DFT results

formula	space group	system	method	remark	maximum zone-center phonon frequency (no LO-TO splitting) [cm⁻¹]	experiment
GeNiSi	F-43m	-	PBE	without LO-TO splitting	256	-
monoclinic PdSeS	P21/c	-0.5% axial strain in the [001] direction	rVV10	without LO-TO splitting	400	-
cubic Cs3Sb	Fm-3m	+1.6% biaxial strain in the (110) plane	PET-OMAD-S (machine-learned potential)	without LO-TO splitting	73	-
Na3Bi	Fm-3m	-	PET-OMat-S (machine-learned potential)	without LO-TO splitting	147	-
anatase HfO2	I41/amd	-3% biaxial strain in the (001) plane, other dimensions held	PBE	without LO-TO splitting	735	unstrained HfO2 (P21/c): highest zone-centre phonon 773 cm⁻¹ (Raman scattering)
trigonal Mg8S5Se3	P3m1	-	PBEsol	without LO-TO splitting	404	-
trigonal gallium aluminum nitride GaAl3N4	P3m1	+1.6% axial strain in the [0001] direction	LDA	without LO-TO splitting	812	-
tetragonal Pt-Al compound PtAl2	I4/mmm	ε_biax = -3% in the (001) plane, all other strains zero	EAM (force field)	without LO-TO splitting	300	-
TiTa2NbO8	Imm2	-	PET-OMat-S (machine-learned potential)	without LO-TO splitting	701	-
cubic K2GaBO4	F-43m	-	PBEsol	without LO-TO splitting	1021	-
BiSbTe2	P3m1	-3.6% biaxial strain in the (0001) plane	MACE-MPA-0+D3(BJ) (machine-learned potential)	without LO-TO splitting	177	-
4H-Ge	-	-	LDA	without LO-TO splitting	295	Ge (diamond, Fd-3m): highest zone-centre phonon 300.6 cm⁻¹ (Raman)
tantalum niobium sulfide Ta3NbS8	-	sheet, in-plane strain: +1%, biaxial	r²SCAN	without LO-TO splitting	396	-
tetragonal hafnium zirconium sulfide Hf3ZrS8	P-4m2	-	SevenNet-0 (machine-learned potential)	without LO-TO splitting	329	-
tetragonal rubidium potassium chloride RbKCl2	P4/mmm	-0.8% axial strain in the [001] direction	PBE	without LO-TO splitting	173	-
CoMo	Pm-3m	-	optB88-vdW	without LO-TO splitting	133	-
tetragonal scandium indium nitride ScInN2	P4/mmm	-	SevenNet-0 (machine-learned potential)	without LO-TO splitting	445	-
half-Heusler ZrCoBi	-	-	LDA	without LO-TO splitting	231	-
cubic LaAlO3	Pm-3m	-2% biaxial strain in the (001) plane	PBE	without LO-TO splitting	720	-
sphalerite-type CdTe	-	-	PET-OMat-S (machine-learned potential)	without LO-TO splitting	129	highest zone-centre phonon 141 cm⁻¹ (Raman scattering)
trigonal MgGeZnO3	P3m1	-	MACE-MPA-0 (machine-learned potential)	without LO-TO splitting	561	-
monoclinic Cu2In2S3Se	C2	+1% axial strain in the [010] direction	PBEsol	without LO-TO splitting	310	-
HfSiC2	R3m	-	PBE	without LO-TO splitting	766	-
tetragonal Ti2Pt2SiGe	P-4m2	-2.4% axial strain in the [100] direction	PBEsol	without LO-TO splitting	336	-
tetragonal Si2GeSn	P-4m2	-	LAK	without LO-TO splitting	383	-
As2SeTe2	-	sheet, in the unit cell of Sb2SeTe2	PBEsol	without LO-TO splitting	196	-
rhombohedral cobalt zinc telluride CoZnTe2	R-3m	-	MACE-MPA-0 (machine-learned potential)	without LO-TO splitting	192	-
YLaSi2O7	C2	-	PBEsol	without LO-TO splitting	983	-
rhombohedral B2NP	R3m	-1% biaxial strain parallel to (0001)	LDA	without LO-TO splitting	1028	-
tetragonal BiCuSeO	P4/nmm	pressure: 7.5 GPa	LDA	without LO-TO splitting	461	-
platinum oxide PtO2	-	sheet, in-plane strain: -0.8%, biaxial	PW91	without LO-TO splitting	575	-
rhombohedral GeSi3C3Sn	R3m	-	PET-OMAD-S (machine-learned potential)	without LO-TO splitting	810	-